| Compound | Symmetry | System | Method | Calculated min. direct gap [eV] | experiment |
|---|---|---|---|---|---|
| Zn<sub>4</sub>Sn<sub>2</sub>SiGeN<sub>8</sub> | P1, #1 | - | DFT-r2SCAN | 1.503 | - |
| BiSb<sub>3</sub>Se<sub>3</sub>Te<sub>3</sub> | Cm, #8 | - | HSE03 | 0.261 | - |
| GaAlN2 | P3m1 | - | GLLB-SC | 3.714 | - |
| LiTaO<sub>3</sub> (lithium tantalate) | Pm-3m, #221 | - | PW91 | 3.200 | LiTaO3 (R3c): smallest direct gap = 4.9 eV (298 K) |
| 4H-ZnS | P63mc | started as P63mc (form 1) | r²SCAN+D3(BJ) | 2.813 | band gap = 3.85 eV (4H) |
| Au<sub>2</sub>MgSiS<sub>4</sub> | I-42m, #121 | at 4 gigapascals | SCAN | 0.968 | - |
| MgCd<sub>2</sub>HgTe<sub>4</sub> | Cm, #8 | - | PBE0@PBE | 1.933 | - |
| ScPb<sub>2</sub>TaO<sub>6</sub> | Pmm2, #25 | uniaxially strained by +1% along [001] | HSEsol | 3.711 | - |
| Pb<sub>2</sub>InPO<sub>6</sub> | Pmm2, #25 | - | DFT-HSE06 | 2.447 | - |
| Sr<sub>2</sub>PbHfO<sub>6</sub> | Pmm2, #25 | - | HSE06@PBE | 2.452 | - |
| CeO<sub>2</sub> (cerium dioxide) | I4<sub>1</sub>/amd, #141 | - | DFT-HSE06 | 3.560 | CeO2 (cubic fluorite, Fm-3m): smallest direct gap = 3.27 eV (powder, UV-vis absorption) |
| rorisite (CaFCl) | - | at 2.5 gigapascals | GW (G0W0@PBE) | 8.908 | - |
| GaAl2AsSb2 | Cm | - | DFT (LDA) | 0.998 | - |
| LaScSi<sub>2</sub>O<sub>7</sub> | C2, #5 | biaxial ε<sub>∥</sub> = +2.4%, (010) plane | DFT-HSE06 | 6.673 | - |
| InGa<sub>3</sub>P<sub>4</sub> | Cm, #8 | - | HSE06@PBE | 1.853 | - |
| In<sub>2</sub>SeS | R3m, #160 | +2.25% equibiaxial strain in (0001), other strain components zero | HSE06@PBE | 0.654 | - |
| Sc<sub>5</sub>Al<sub>3</sub>N<sub>8</sub> | P2/m, #10 | - | TPSS | 0.519 | - |
| InGaAlN<sub>3</sub> | Cm, #8 | +3% equibiaxial strain in (001), other strain components zero | HSE06@PBE | 2.048 | - |
| PbZrN<sub>2</sub> | P3m1, #156 | - | HSEsol | 1.627 | - |
| HfTiO<sub>4</sub> (hafnium titanate) | Pmc2<sub>1</sub>, #26 | biaxial ε<sub>∥</sub> = -1.5%, (100) plane | DFT-HSE06 | 4.667 | - |
| HfSSe | - | 2D slab, in the PtSSe lattice | DFT-HSE06 | 2.376 | - |
| LaP<sub>3</sub>O<sub>9</sub> (lanthanum metaphosphate) | C222<sub>1</sub>, #20 | - | DFT-PBEsol | 5.103 | - |
| Sn<sub>2</sub>S<sub>3</sub>Se | P3m1, #156 | - | HSE06@PBE | 1.644 | - |
| MgZn<sub>2</sub>S<sub>2</sub>Se | P3m1, #156 | biaxial ε<sub>∥</sub> = +3%, (0001) plane | LAK | 2.451 | - |